[AM05] titanium vanadium silicide Ti₂VSi₃ (space group Amm2): density of states within about 0.2 eV of the Fermi level = 0.652 states/eV per atom
[GGA-PBEsol] Hf4O5 (space group I4/m): formation energy = -2.7 eV/atom
[LAK] As2Te5 (space group C2/m), +2% biaxial strain in the (100) plane: calculated band gap = 0.0 eV
[r²SCAN+D3(BJ)-ATM] copper aluminum gallium oxide Cu₂AlGaO₄ (space group R3̄m): calculated smallest direct gap = 2.685 eV
[r²SCAN] intermetallic Ti₂TaSn (space group P4₂/mmc), +2% (001) biaxial strain: lattice constant a = 5.337 Å, lattice constant c = 5.217 Å, density = 8.838 g/cm³, mean distance to the nearest neighbour = 2.714 Å, shortest distance from Ta to its first shell of neighbours = 2.608 Å, longest distance from Ta to its first shell of neighbours = 3.258 Å
[HISS] hafnium zirconium vanadium germanide HfZrV₆Ge₄ (space group Amm2), -2.4% (001) biaxial strain (remark: doubtful: the average over energy may be far from the value at the Fermi level itself, and can even change the other way): density of states within about 0.4 eV of the Fermi level = 0.259 states/eV per atom
[HSE] silver gallium tin selenide AgGaSnSe₄ (space group Imma): formation energy = -0.4 eV/atom
[r²SCAN] intermetallic Ti₄Co₂AgIn₄ (space group P2/m), +2.4% (001) biaxial strain: longest distance from Ti to its first shell of neighbours = 2.615 Å, strain normal to the (001) plane = -1.750 %
[DD-PBE0] barium nickel platinum oxide Ba₂NiPtO₆ (space group P3m1): calculated band gap = 2.4 eV
[HSE] Z-phase CrNbN: volume = 11 Å³/atom; vs experiment: volume 11.36 Å³/atom (diffraction)
[PET-OMat-S (machine-learned potential)] ZnBa₂SeO₆ (space group Fm3̄m): lowest optical phonon at the zone centre (negative if imaginary) = 105.1 cm⁻¹
[HISS] intermetallic ZrPd₅Ga (space group P4/mmm): lowest optical phonon at the zone centre (negative if imaginary) = 103.6 cm⁻¹
[SG4] ZnNiC₆N₆ (space group Fm3̄m): bulk modulus = 56 GPa
[rVV10] yttrium silver selenide YAgSe₂ (space group R3̄m): volume = 25 Å³/atom
[PET-OMAD-S (machine-learned potential)] intermetallic Nb₆W (space group R3̄): bulk modulus = 162 GPa
[r²SCAN] intermetallic CoNi₃Al₄ (space group Pmmm), +2% (100) biaxial strain (remark: doubtful): energy relative to the unstrained cell = 6.912 meV/atom
[PET-MAD-S 1.6 (machine-learned potential)] calcium gallium telluride CaGa₂Te₄ (space group P4̄2m): elastic constant C44 = 0.30 GPa, Poisson's ratio (Hill average) = 0.430
[r²SCAN] CH₃N₃O₂Se (space group P1̄) (remark: doubtful: it includes the strain energy of another functional's geometry): formation energy = 0.1 eV/atom
[GGA-PBEsol] AuBiTe (space group C2/c), on the lattice of AuSbTe (remark: doubtful: it relaxed to a cell whose proportions differ from the given one's by over 8%): calculated band gap = 0.0 eV
[PET-OMat-S (machine-learned potential)] Hg₂GeSiAs₄ (space group Fmm2): lowest optical phonon at the zone centre (negative if imaginary) = 22.71 cm⁻¹
[r²SCAN+D3(BJ)] SbSe (space group Imm2), -4.5% (010) biaxial strain: lattice constant a = 3.748 Å, lattice constant b = 14.52 Å, lattice constant c = 3.958 Å, density = 6.189 g/cm³, mean distance to the nearest neighbour = 2.664 Å, shortest distance from Sb to its first shell of neighbours = 2.664 Å
[r²SCAN] Pb₂MgSbBi (space group Cmc2₁): elastic Debye temperature = 144.3 K
[PBEsol+SOC] RbKNaAuF6 (space group F-43m): calculated band gap = 0.0 eV
[r²SCAN] CsInI3 (space group R-3), +1.5% biaxial strain in the (0001) plane: energy relative to the unstrained cell = 0.208 meV/atom, mean in-plane stress, positive in tension = 0.047 GPa